Simulation summary

formula; symmetry; theory; remark; result; experimental value
Ti4AuC2Sb; P-6m2; r2SCAN meta-GGA; metallic, and in good metals electrons carry most of the heat; "electronic thermal conductivity from the Wiedemann–Franz law at 300 K 21 W/m·K; B/G ratio 2.21; vl 5.73 km/s; transverse sound velocity 3.05 km/s; average sound speed v_avg 3.40 km/s; Debye temperature 417 K; minimum lattice thermal conductivity 1.1 W/m·K"; -
Ta2MoRh intermetallic; No. 225; r2SCAN meta-GGA; metallic, and in good metals electrons carry most of the heat; "electronic thermal conductivity from the Wiedemann–Franz law at 300 K 24 W/m·K; B/G ratio 2.38; vl 5.21 km/s; transverse sound velocity 2.70 km/s; average sound speed v_avg 3.02 km/s; Debye temperature 356 K; minimum lattice thermal conductivity 0.92 W/m·K"; -
Ti3CN2; No. 71; r2SCAN meta-GGA; metallic, and in good metals electrons carry most of the heat; "electronic thermal conductivity from the Wiedemann–Franz law at 300 K 47 W/m·K; B/G ratio 1.38; vl 10.4 km/s; transverse sound velocity 6.29 km/s; average sound speed v_avg 6.95 km/s; Debye temperature 970 K; minimum lattice thermal conductivity 2.8 W/m·K"; -
half-Heusler MnPtSn; No. 216; r2SCAN meta-GGA; metallic, and in good metals electrons carry most of the heat; "electronic thermal conductivity at 300 K from the Wiedemann–Franz law (PBEsol) 76 W/m·K; B/G ratio 3.76; vl 3.90 km/s; transverse sound velocity 1.73 km/s; average sound speed v_avg 1.95 km/s; Debye temperature 214 K; minimum lattice thermal conductivity 0.56 W/m·K"; -
Co2MnSn intermetallic; No. 225; r2SCAN meta-GGA; metallic, and in good metals electrons carry most of the heat; "electronic thermal conductivity at 300 K from the Wiedemann–Franz law (PBEsol) 90 W/m·K; B/G ratio 1.88; vl 5.68 km/s; transverse sound velocity 3.17 km/s; average sound speed v_avg 3.52 km/s; Debye temperature 444 K; minimum lattice thermal conductivity 1.2 W/m·K"; -
9R copper; -; r2SCAN meta-GGA; metallic, and in good metals electrons carry most of the heat; "electronic thermal conductivity from the Wiedemann–Franz law at 300 K 380 W/m·K; B/G ratio 2.86; vl 5.10 km/s; transverse sound velocity 2.49 km/s; average sound speed v_avg 2.80 km/s; Debye temperature 370 K; minimum lattice thermal conductivity 1.1 W/m·K"; "Cu (3-layer polytype, Fm-3m): Debye temperature 315 K (calorimetric, Debye curve matched to heat capacity at half of 3R); Cu (Fm-3m): longitudinal speed of sound 4660 m/s (sheet, grade M-1, acoustic wave velocities), transverse speed of sound 2.27 km/s (298 K), mean speed of sound 2.612 km/s (Debye average of CRC Handbook measured speeds)"
zirconium nitride Zr8N5; No. 115; r2SCAN meta-GGA; metallic, and in good metals electrons carry most of the heat; "electronic thermal conductivity from the Wiedemann–Franz law at 300 K 13 W/m·K; B/G ratio 2.25; vl 6.71 km/s; transverse sound velocity 3.55 km/s; average sound speed v_avg 3.96 km/s; Debye temperature 479 K; minimum lattice thermal conductivity 1.3 W/m·K"; -
titanium indium carbide Ti5In2C3; No. 166; r2SCAN meta-GGA; metallic, and in good metals electrons carry most of the heat; "electronic thermal conductivity at 300 K from the Wiedemann–Franz law (PBEsol) 54 W/m·K; B/G ratio 1.31; vl 7.15 km/s; transverse sound velocity 4.40 km/s; average sound speed v_avg 4.86 km/s; Debye temperature 599 K; minimum lattice thermal conductivity 1.5 W/m·K"; -